Simulation summary

* Al2MgO4 spinel in No. 227: PET-MAD-S 1.6 (machine-learned potential) mean κ_lat (T = 300 K) 33.24 W m-1 K-1, κl,avg (300 K, no isotope scattering) 33.72 W m-1 K-1 [experiment: thermal conductivity 15 W/(m K) (ceramic)]
* FeAsS in P21/c: DFT-PBEsol Hill shear modulus 130.2 GPa, aggregate Young's modulus Y (VRH) 309.3 GPa, Poisson's ratio from the Hill-averaged bulk and shear moduli 0.188, longitudinal wave velocity of the polycrystalline aggregate 7.222 km/s, transverse sound velocity vt of the polycrystalline aggregate 4.479 km/s
* tetragonal NbWSi4 (niobium tungsten silicide) in No. 123: DFT-PBEsol min. optical phonon freq. at Γ (imag. as negative) 165.3 cm-1, basal-plane resistivity due to electron-phonon scattering at 300 K 12.15 uOhm cm, c-axis electron-phonon resistivity at 300 K 39.30 uOhm cm, λ 0.190, electronic mean free path at T = 300 K 14.18 nm
* rhombohedral ordered Sc0.5In0.5N in No. 166: PET-MAD-S 1.6 (machine-learned potential) C44 90.22 GPa, Poisson's ratio from the Hill-averaged bulk and shear moduli 0.253, longitudinal wave velocity of the polycrystalline aggregate 7.276 km/s, transverse sound velocity vt of the polycrystalline aggregate 4.183 km/s, θD from elastic constants 605.8 K
* β-ZrNCl, under an applied pressure of 6 GPa: PBE+D3(BJ) (remark: without LO-TO splitting) top zone-centre optical mode 627 cm-1 [experiment: ZrNCl (R-3m) at ambient pressure: highest zone-centre phonon 601 cm⁻¹ (Raman scattering)]
* cubic Rb2PbCl6 (rubidium lead chloride) in No. 225: LDA+U theoretical E_gap 1.1 eV
* chalcopyrite GaAgSe2 in No. 122: PET-OMAD-S (machine-learned potential) Hill shear modulus 15.43 GPa, aggregate Young's modulus Y (VRH) 42.44 GPa, C11 73.38 GPa, C12 52.82 GPa, C13 48.86 GPa, C33 65.52 GPa [experiment: C11 80.1 GPa (inelastic neutron scattering), C12 51.6 GPa (inelastic neutron scattering), C13 52.6 GPa (inelastic neutron scattering), C33 70.7 GPa (inelastic neutron scattering)]
* tetragonal NbTiCAs in No. 123: DFT-PBEsol θD from elastic constants 550.2 K